Cd2HgSSe2 [I-4m2] was studied in PBEsol, where its lattice constant a equals 4.264 Å, its lattice constant c equals 18.02 Å, its density equals 6.239 g/cm³ and its mean distance to the nearest neighbour equals 2.591 Å.
rock-salt NaBr [Fm-3m] (at 2 GPa) was studied in PBEsol, where its volume equals 24.0 Å³ per atom. In the lab, NaBr (Fm-3m) at ambient pressure shows a volume of 26.64 Å³/atom (diffraction).